orthorhombic HfPtSi (hafnium platinum silicide) (No. 62), point defect Mn_Si, 1-in-8 replacement
functional: HSE
remark: doubtful: it includes the strain energy of another functional's geometry
substitution energy: 2.54 eV

hexagonal MoRu₄Co intermetallic (No. 187), (11-20)-oriented surface, film 5.4 angstroms in thickness
functional: r²SCAN
work function: 4.44 eV

AuAg4, (001) film, about 10 Å thick ({100} on the underlying cubic axes), with Li for the outermost Ag
functional: LDA (VWN)
density of states within about 0.2 eV of the Fermi level: 0.355 states/eV per atom

hexagonal Ru₂CoNi intermetallic (No. 187)
functional: PBEsol+SOC
net magnetic moment: 0.20 μB/atom

monoclinic KCu₂NbSe₄ (potassium copper niobium selenide) (No. 6), point defect Cd_Cu (site 2 of 2), 1-in-8 replacement
functional: r²SCAN
net spin moment of the cell: 1 μB
largest spin moment on one atom: 0.445 μB

SrLa7 (Immm), (010) surface, 11.4 Å film
functional: r²SCAN
surface energy: 0.74 J/m2

3R-AgInO₂, point defect Te_Ag, Te doping level: 14.3%
functional: HSE
net spin moment of the cell: 1 μB
largest spin moment on one atom: 0.199 μB

beta-Sn
functional: MS2
volume: 26.6 Å³/atom
experimental value: volume = 27.05 Å³/atom (diffraction)